formula & space group & theory & volume [Å³/atom] & experimental value \\
\hline
Ga2SnO4F2 & Pnma, no. 62 & HSE06 & 12.2 & - \\
Cu2CdSiTe2Se2 & Fmm2, no. 42 & r2SCAN+rVV10 & 24.8 & - \\
CaY4Hg2Te2 & Cmce & r2SCAN+rVV10 & 27.9 & - \\
NaAsTe2 & R-3m & r2SCAN+rVV10 & 28.2 & - \\
BaZnB2O5 & C2 & r2SCAN & 13.2 & - \\
Ta5Nb5Mo2 & C2/m, no. 12 & r2SCAN & 17.6 & - \\
CsYO2 & P6_3/mmc, no. 194 & r2SCANh & 18.4 & - \\
CsErTe2 & P63/mmc & r2SCAN+rVV10 & 38.1 & - \\
Ca2V2O7 & P-1, no. 2 & HSE06 & 13.3 & - \\
GaSn2Sb & I-42d, no. 122 & r2SCAN+rVV10 & 31.9 & - \\
Ca2GdO3 & P-3m1, no. 164 & r2SCAN+rVV10 & 13.8 & - \\
AgIn2SbTe2 & I-4m2, no. 119 & r2SCAN+rVV10 & 33.9 & - \\
Nb2AuAl3 & P63/mmc & r2SCAN & 16.0 & - \\
LaTa3O9 & Pnma, no. 62 & HSE06 & 12.2 & volume = 12.11 Å³/atom (diffraction) \\
Pd5Au2 & C2/c, no. 15 & r2SCAN & 15.7 & - \\
Mg2Cd2TeSe3 & Cm, no. 8 & r2SCAN+rVV10 & 28.7 & - \\
6H-RbMgH3 & - & r2SCAN & 14.3 & - \\
HoRuSi & Pnma & r2SCAN & 17.5 & - \\
MgTiFeRu2Rh3B2 & P2/m, no. 10 & r2SCAN & 12.6 & - \\
double perovskite Ca2InTaO6 & - & r2SCAN & 12.5 & - \\
Mg3CdSe4 & Pmn21 & r2SCAN & 26.9 & - \\
CsYCdSe3 & Cmcm, no. 63 & r2SCAN+rVV10 & 31.1 & volume = 30.91 Å³/atom (153 K, diffraction) \\
Co3InSn2 & P6/mmm, no. 191 & PBEsol & 16.5 & - \\
Bi2TeSe2 & Pnma & r2SCAN+rVV10 & 30.6 & Bi2TeSe2 (R-3m): volume = 29.43 Å³/atom (diffraction) \\
CaNd3O4Se2Br & Amm2, no. 38 & r2SCAN+rVV10 & 20.3 & - \\
Sr2Au & Pnnm & r2SCAN & 41.6 & - \\
Fe5Ga2Si & I4/mmm & r2SCAN & 12.2 & - \\
V6Mo & R-3, no. 148 & r2SCAN & 13.6 & - \\
Tl4PbSe3 & I4/mcm, no. 140 & r2SCAN+rVV10 & 28.2 & - \\
Ti6Sn2Si & P-62m, no. 189 & r2SCAN & 17.9 & - \\
Pd4Si & I4/m, no. 87 & r2SCAN & 14.6 & - \\
Cu2HfTe3 & C2/m, no. 12 & r2SCAN & 25.1 & volume = 24.42 Å³/atom (diffraction) \\